{"formula": "CoNiF4", "sg": "Cmmm", "case": "+3.6% biaxial strain in the (001) plane, other dimensions held", "xc": "mBJ", "largest local magnetic moment (spin contribution) [μ_B]": 2.862}
{"formula": "PtAgRu4", "sg": "P4/mmm", "xc": "DFT (r2SCAN)", "N(E) within ~0.2 eV of EF [states/eV per atom]": 1.184, "spin polarization near EF [%]": -10.82, "largest local magnetic moment (spin contribution) [μ_B]": 1.176}
{"formula": "VFeO3", "sg": "R3", "case": "on the lattice of CrFeO3", "xc": "revPBE", "N(E) within ~0.2 eV of EF [states/eV per atom]": 0.872, "largest local magnetic moment (spin contribution) [μ_B]": 3.593}
{"formula": "Ag2BrI", "sg": "C2/m", "case": "+2.4% shear strain between [010] and [100]", "xc": "DFT (PBE)", "E(ε) − E(0) [meV per atom]": 0.461, "τ [GPa]": 0.221}
{"formula": "InBiGaAlSb4", "sg": "Aem2", "case": "-1% biaxial strain in the (100) plane", "xc": "PET-OMat-S (machine-learned potential)", "V/N [A^3/atom]": 35.0}
{"formula": "InGaSe2", "case": "two-dimensional structure", "xc": "DFT (PBEsol)", "mean 2D Young's modulus [N/m]": 58.60}
{"formula": "NbZrTaO6", "sg": "P3m1", "xc": "SevenNet-0 (machine-learned potential)", "heat of formation [eV per atom]": -2.70}
{"formula": "ScN", "sg": "P63/mmc", "case": "shear strain of +3.38% between the [0001] and [1-100] directions", "xc": "DFT (PBE)", "calculated VBM–CBM gap [eV]": 0.37, "expt.": "unstrained ScN (Fm-3m): band gap = 0.9 eV"}
{"formula": "Co2Pt2GeSi3", "sg": "Pm", "xc": "MACE-MPA-0 (machine-learned potential)", "V/N [A^3/atom]": 13.8}
{"formula": "CdHgSTe", "sg": "P3m1", "xc": "MACE-MPA-0 (machine-learned potential)", "V/N [A^3/atom]": 31.7}
{"formula": "Nb2Zr2N3", "sg": "I4/mmm", "case": "+3.6% [110] uniaxial strain", "xc": "DFT (PBE)", "lattice parameter a [angstrom]": 4.590, "unit-cell edge length c [angstrom]": 8.705, "crystal density [g/cm3]": 7.437, "average nearest-neighbor distance ⟨dNN⟩ [angstrom]": 2.173, "smallest first-neighbour distance of zirconium [angstrom]": 2.168, "longest Zr bond length in the first coordination shell [angstrom]": 2.295}
{"formula": "Sn4S2SeTe", "sg": "C2/m", "case": "(100) in-plane biaxial strain of +0.5%", "xc": "DFT (PBEsol)", "E(ε) − E(0) [meV per atom]": 0.209, "average in-plane stress (σxx + σyy)/2 (tensile > 0) [GPa]": 0.356}
{"formula": "SmNi2Ge", "sg": "Pnma", "xc": "DFT (PBE)", "remark": "4f levels left out", "calculated E_CBM − E_VBM over the mesh k-points only (may exceed the true Eg, taken as 0 if below 0.1 eV) [eV]": 0.00}
{"formula": "Na2LiSc3S6", "sg": "P2/m", "xc": "PET-MAD-S 1.6 (machine-learned potential)", "shear modulus (VRH average) [GPa]": 52.83, "E_VRH [GPa]": 128.9, "νH": 0.220, "longitudinal wave speed cL in a polycrystal [km s⁻¹]": 7.178, "polycrystalline transverse sound velocity [km s⁻¹]": 4.303, "θD from elastic constants [K]": 536.5}
{"formula": "Ba2ScNbO6", "sg": "P4/mmm", "case": "+1% [110] uniaxial strain", "xc": "PET-OMat-S (machine-learned potential)", "V/N [A^3/atom]": 14.6}
{"formula": "Ru3Rh", "sg": "Pm-3m", "xc": "DFT (PBE)", "N(E) within ~0.2 eV of EF [states/eV per atom]": 1.013, "average electron speed at the Fermi level [10⁵ m/s]": 6.014}
{"formula": "B20 MnSi", "xc": "MACE-MPA-0 (machine-learned potential)", "V/N [A^3/atom]": 11.8, "expt.": "volume = 11.82 Å³/atom (diffraction)"}
{"formula": "Ge5SiN8", "sg": "F-43m", "case": "+4.5% uniaxial strain along [111]", "xc": "DFT (PBEsol)", "remark": "doubtful", "hole conductivity effective mass (directional harmonic mean) [mₑ]": 1.099}
{"formula": "rock-salt YS", "sg": "Fm-3m", "xc": "CHGNet 0.3.0 (machine-learned potential)", "V/N [A^3/atom]": 21.3, "expt.": "volume = 20.65 Å³/atom (diffraction)"}
{"formula": "rock-salt LaP", "sg": "Fm-3m", "case": "on the lattice of LaSe", "xc": "DFT (PBE)", "average nearest-neighbor distance ⟨dNN⟩ [angstrom]": 3.052, "average distance from the P site to its 6 nearest neighbors [angstrom]": 3.052}
{"formula": "YSc2AlN4", "sg": "Pm", "xc": "LAK", "hole conductivity effective mass (directional harmonic mean) [mₑ]": 0.568}
{"formula": "ZrW5N6", "sg": "C2/m", "xc": "DFT (PBEsol)", "V/N [A^3/atom]": 10.7}
{"formula": "Cd2SnGeO6", "sg": "R3", "xc": "DFT (PBEsol)", "CBM effective mass [mₑ]": 0.15}
{"formula": "NbN", "sg": "Fm-3m", "xc": "r2SCAN+rVV10", "V/N [A^3/atom]": 10.7, "expt.": "volume = 10.47 Å³/atom (diffraction)"}
{"formula": "MoTeSe", "sg": "R3m", "case": "+3% equibiaxial strain in (0001), other strain components zero", "xc": "GW (G0W0@PBE)", "calculated VBM–CBM gap [eV]": 0.82}
{"formula": "TaMo3S5Se3", "sg": "P3m1", "xc": "r2SCAN+D3(BJ)", "remark": "doubtful", "net spin moment [μB/atom]": 0.06}
{"formula": "In3SbP2", "sg": "I-4m2", "case": "-1.5% biaxial strain in the (110) plane", "xc": "DFT (r2SCAN)", "V/N [A^3/atom]": 28.3}
{"formula": "Ni2Ga2N", "sg": "P4/mmm", "case": "with the lattice vectors of Ni2Fe2N", "xc": "DFT (PBEsol)", "net spin moment [μB/atom]": 0.00}
{"formula": "Ag6InAuS4", "sg": "R-3", "xc": "DFT (PBEsol)", "CBM effective mass [mₑ]": 0.37}
{"formula": "VMoS4", "sg": "C2/m", "xc": "DFT (r2SCAN)", "N(E) within ~0.2 eV of EF [states/eV per atom]": 0.546}
{"formula": "Mo6PbSn", "sg": "Pm-3", "xc": "SCAN", "N(E) within ~0.2 eV of EF [states/eV per atom]": 0.604}
{"formula": "TaWO5", "sg": "Amm2", "case": "(100) in-plane biaxial strain of +1.5%", "xc": "PET-OMAD-S (machine-learned potential)", "V/N [A^3/atom]": 13.8}